Calculated properties

tetragonal Sr4Li3AgTe4F4 (space group I-42m, tetragonal), -3% strain along the [110] axis, no transverse cell relaxation by PBEsol (remark: doubtful) -> hole eff. mass (directional harmonic avg.) 0.501 m_e
Nb2Mn3Mo (space group R-3m) by r2SCAN (remark: doubtful) -> atomic volume 15 Å³ per atom
trigonal BeZn2Se2Te (space group P3m1, trigonal), +0.75% (10-10) biaxial strain by PBEsol+D3 -> computed smallest direct gap 0.545 eV
monoclinic Nb4CoPt3Al4 (space group Pm, monoclinic) by vdW-DF -> density of electronic states g(E) within roughly 0.4 eV on either side of the Fermi level 0.637 states/eV per atom
monoclinic K2CAs2 (space group C2/m, monoclinic) by DD-r²SCANH -> computed smallest direct gap 3.011 eV
α-Sn2P2O7 (space group P21/c) by PBEsol -> atomic volume 15 Å³ per atom [experiment: Sn2P2O7 (P-1): volume 15.01 Å³/atom (93 K, diffraction)]
monoclinic SiH2Br2 (space group C2/c, monoclinic), under an applied pressure of 4 GPa by HISS -> computed VBM–CBM gap 6.4 eV
orthorhombic PtRhNiAl3 (space group Cmmm, orthorhombic) by PET-OMAD-S (machine-learned potential) -> atomic volume 13 Å³ per atom
MgGaAlS3Se (space group Cc) by MACE-MPA-0 (machine-learned potential) -> bulk modulus B0 37 GPa
orthorhombic Ba4NiBiO8 (space group Cmmm, orthorhombic), under uniaxial strain of +1.5% in the [001] direction by r2SCAN -> density of electronic states g(E) within roughly 0.4 eV on either side of the Fermi level 0.147 states/eV per atom, strain-induced change in total energy 1.552 meV/atom, uniaxial stress (+ tensile, − compressive) 2.289 GPa
rhombohedral AgTmS2 (space group R-3m, rhombohedral) by PBEsol+SOC -> density of electronic states g(E) within roughly 0.2 eV on either side of the Fermi level 2.107 states/eV per atom, largest local magnetic moment (spin contribution) 1.371 μ_B, largest single-atom μ_orb (magnitude) 2.421 μ_B
orthorhombic InCuO (space group Cmme, orthorhombic), under an applied pressure of 2.5 GPa by PBEsol -> lattice parameter a 5.968 angstrom, unit-cell edge length b 8.745 angstrom, c lattice constant 3.594 angstrom, density ρ 6.882 g/cm³, mean nearest-neighbor separation 1.988 angstrom, shortest bond length from O to its first coordination sphere 1.827 angstrom
ZnSiO3 (space group Ibam), -1% uniaxial strain along [001] by MS1 -> strain-induced change in total energy 0.820 meV/atom, uniaxial stress (+ tensile, − compressive) -1.950 GPa
rhombohedral KScBi2O6 (space group R3, rhombohedral), R3 configuration, 50% heteroatomic pairs by PBEsol -> total energy minus that of the R3 configuration in which 100% of pairs are unlike -2.920 meV/atom
triclinic C8H6O4 (space group P-1, triclinic), under an applied pressure of 1 GPa by PET-OMAD-S+D3(BJ) (machine-learned potential) -> lowest zone-center optical phonon frequency (negative if imaginary) 73.37 cm-1
tetragonal Ag8Sn (space group I4/mmm, tetragonal) by BLYP (remark: doubtful: it includes the strain energy of another functional's geometry) -> heat of formation 0.1 eV atom⁻¹
Sr2Co2GeSi (space group P4mm) by r2SCAN -> atomic volume 23 Å³ per atom
orthorhombic RbLi2BrCl2 (space group Immm, orthorhombic), under uniaxial strain of +1.6% in the [010] direction by HSE06 -> lattice parameter a 4.200 angstrom, unit-cell edge length b 5.496 angstrom, c lattice constant 12.99 angstrom, density ρ 2.771 g/cm³, mean nearest-neighbor separation 2.608 angstrom, shortest bond length from Rb to its first coordination sphere 3.459 angstrom
monoclinic LiSeAsS (space group Cm, monoclinic), +1% biaxial (100) strain at constant perpendicular cell length by r2SCAN -> hole eff. mass (directional harmonic avg.) 0.352 m_e, median optical transition energy E_med 1.381 eV
Heusler MnCo2Ge, +1.5% (001) biaxial strain by PBEsol -> atomic volume 11 Å³ per atom
orthorhombic TiTe5 (space group Cmmm, orthorhombic) by r2SCAN -> net spin moment 0.2 μ_B/atom
FeCuSbAsO6 (space group R3) by PBEsol -> heat of formation -1.1 eV atom⁻¹
tetragonal Ti8W (space group I4/mmm, tetragonal) by PBEsol -> lowest zone-center optical phonon frequency (negative if imaginary) -93.88 cm-1
HP1-SiS2, under uniaxial strain of -2.4% in the [001] direction by MACE-MPA-0+D3(BJ) (machine-learned potential) -> atomic volume 23 Å³ per atom [experiment: unstrained SiS2 (I-42d): volume 21.34 Å³/atom (diffraction)]